Calculated properties

HSE06 run on lithium silver vanadium oxide (LiAg2VO4) (space group I-42m) finished: theoretical least direct gap = 3.18 eV
LDA against the same mixture run on magnesium rhodium hydride (MgRh2H6) (space group I4/mmm), compare: mixture finished: energy in LDA above the mixture of its competing phases = 88 meV per atom
PBE run on germanium(IV) sulfide (space group I-42d) finished: theoretical least direct gap = 2.53 eV
r2SCAN+rVV10 run on altaite (lead(II) telluride) finished: energy of formation = -0.49 eV per atom [measured: formation enthalpy = -70.6 kJ/mol, or -0.366 eV per atom (at 298 K)]
r²SCAN run on Pd6In5 intermetallic (space group P3m1) finished: energy of formation = -0.54 eV per atom
HSE06 run on LiScGe2O6 (space group Pmn2_1) finished: theoretical least direct gap = 5.17 eV
r2SCAN+U+rVV10 run on niobium molybdenum chloride (NbMoCl6) (space group C2) finished: energy of formation = -1.36 eV per atom
r2SCAN+rVV10 run on Na3LaBi2 intermetallic (space group I-42d) finished: density = 4.85 g/cm³, energy above competing phases = 97 meV/atom, cohesive energy = 2.79 eV/atom
HSE06 run on Tl2AgBSe4 (space group Cm) finished: theoretical least direct gap = 1.75 eV
r²SCAN run on magnesium metasilicate ilmenite finished: bulk modulus = 212 GPa [measured: bulk modulus = 212 GPa (ilmenite, Brillouin scattering)]
r2SCAN+rVV10 run on Pa2O4S (space group R-3m) finished: density = 8.13 g/cm³, energy above competing phases = 30 meV/atom, cohesive energy = 7.46 eV/atom
r2SCAN+U run on CoF3 (space group Ccce) finished: net moment = 0.00 μB per atom